crystal	symmetry	case	functional	remark	result	measured
TiTaRu4AlSi	R3m	temperature: 300	r2SCAN	-	share of the heat-carrying phonons' scattering that is by four-phonon collisions at 300 K by the Boltzmann equation in r2SCAN 2.4 %; free path beyond which half of the heat is carried at 300 K by the Boltzmann equation in r2SCAN 43.2 nm	-
ZnGa₄	No. 139	-	a learned potential, harmonic, on a structure that the potential relaxed and DFT didn't	-	lowest optical phonon at Γ (negative if imaginary) by a learned potential 6 cm⁻¹; highest phonon at Γ without the LO shift by a learned potential 187 cm⁻¹; lowest phonon among the waves that double the cell (negative if imaginary) by a learned potential 3 cm⁻¹; most imaginary phonon (negative, or 0 if there is none) by a learned potential 0 cm⁻¹; top of the phonon spectrum by a learned potential 194 cm⁻¹; mean phonon frequency by a learned potential 103 cm⁻¹	-
(SF3)(BF4)	Pnma	(111) surface	r2SCAN+rVV10	perhaps lowered by a distortion	surface energy 0.10 J/m2	-
ZnIn₄P₄Te	No. 160	-	r2SCAN	-	calculated least direct gap 0.07 eV	-
SrNi₂Ge	No. 166	-	r2SCAN	-	volume 19.0 Å³/atom	-
CoVO₄	No. 109	-	Meep, on r2SCAN+U with the gap of HSE06	-	wire-grid extinction ratio at 365 nm 30.3 dB; wire-grid transmittance at 365 nm 64 %	-
Pt2Au4Zn	I4/mmm	-	r2SCAN	-	density 18.20 g/cm³; energy above competing phases 16 meV/atom; cohesive energy 3.94 eV/atom; states at Fermi level 0.30 per eV per atom	-
PaTe₅	No. 63	-	r2SCAN, intrinsic part, bands filled at 300 K	-	spin Hall conductivity in r2SCAN -248 ħ/e S/cm; spin Hall conductivity in r2SCAN with the spin along its own flow 308 ħ/e S/cm	-
8H-SiC	-	-	HSE06	-	calculated least direct gap 3.85 eV	SiC (cubic, F-43m): smallest direct gap = 6.0 eV (300 K)
Lu3Cu3Sb4	I-43d	temperature: 600, bands: hse06, carriers: holes, doping: 19	AMSET without the carriers' screening of phonons (r2SCAN's bands fitted to HSE06's, with spin-orbit coupling)	-	mobility of holes at 600 K by AMSET 55 cm²/(V s); mobility of holes at 600 K by AMSET along the second-best axis 55 cm²/(V s); share of polar phonons in the pure crystal's scattering of holes at 600 K 95 %; rate at which polar phonons scatter holes in the pure crystal at 600 K 39.9 per ps; mobility with 10¹⁹ holes per cm³ at 600 K by AMSET 49 cm²/(V s); conductivity with 10¹⁹ holes per cm³ at 600 K by AMSET 78 S/cm	-
Zn2SnSiAs4	I-42m	(001) surface	r2SCAN+rVV10	-	surface energy 0.75 J/m2	-
LiBa₂AlSi₂	No. 72	-	r2SCAN	-	volume 26.6 Å³/atom	-
Ni₃Si	No. 194	-	r2SCAN	-	net magnetic moment 0.00 μB/atom	-
monoclinic ZrO₂	-	-	first-order quasi-harmonic phonons in HSE06 (with r2SCAN's k-mesh correction)	-	volume at 300 K with vibrations by HSE06 11.81 Å³ per atom; share of the positive part of the expansion at 300 K that modes with a negative Grüneisen parameter cancel, by HSE06 0.00 %	volume = 11.74 Å³/atom (diffraction)
NF₃	No. 160	(112̄0) facet	r2SCAN	-	surface energy 0.02 J/m2	-
BaZn2As2	P-3m1	temperature: 600, bands: hse06, carriers: electrons, doping: 19	strained cells' stresses (r2SCAN)	-	longitudinal modulus, as AMSET was given it 104 GPa	-
Mn₄AlSi₃	No. 146	-	r2SCAN	-	net magnetic moment 1.13 μB/atom	-
Na3BeF5	I4/mcm	-	r2SCAN	-	bulk modulus 48 GPa	-
SrCa₂H₆	No. 164	-	HSE06+D3	-	formation energy -0.64 eV/atom	-
LiBO2	R-3c	-	r2SCAN	-	density 2.28 g/cm³; energy above competing phases 114 meV/atom; cohesive energy 5.81 eV/atom	LiBO2 (phase not stated): density = 2.18 g/cm³ (298 K, monoclinic)
MgGa₂GeN₄	No. 82	-	r2SCAN	-	bulk modulus 182 GPa	-
TaNb2VIr4Ge4	I-42m	-	r2SCAN with the gap of HSE06, with independent particles	-	film's extinction coefficient k at 365 nm 2.56; film's refractive index n at 365 nm 3.91	-
BeZnSi₂P₄	No. 82	-	HSE06	-	calculated band gap 1.97 eV	-
WSi₂O₆	No. 15	-	r2SCAN+U	-	volume 12.3 Å³/atom	-
ZrSn₃O₈	No. 47	-	r2SCAN	-	density 6.47 g/cm³; energy above competing phases 22 meV/atom; cohesive energy 5.50 eV/atom	-
Cu₂ThO₄	No. 88	-	r2SCAN+U	-	largest atomic moment 0.65 μB; magnetisation 0.00 T; lead of parallel spins over the best other order -8.3 meV per magnetic atom	-
Li₄LuSc₃C₂O₄	No. 12	-	r2SCAN	-	formation energy -2.03 eV/atom	-
FeCoAlSi	No. 216	spin-orbit: if heavy	phonons alone in r2SCAN, at 300 K	-	phonon-limited resistivity at 300 K in r2SCAN, with any correction for spin-orbit coupling 6.30 μΩ cm; mean free path of electrons at 300 K in r2SCAN, with any correction for spin-orbit coupling 84.8 nm	-
Li₂NiCuH₆	No. 225	-	r2SCAN	-	volume 7.1 Å³/atom	-
AgScSe₂	No. 156	-	r2SCAN	-	formation energy -1.26 eV/atom	-
CdAs₂	No. 14	-	HSE06	-	calculated least direct gap 0.64 eV	-
Mg₅Bi₂Sb₈	No. 98	temperature: 900, bands: hse06, carriers: electrons, doping: 19	r2SCAN's bands fitted to HSE06's (with spin-orbit coupling)	-	band gap of the bands used, in HSE06 with spin-orbit coupling 1.05 eV	-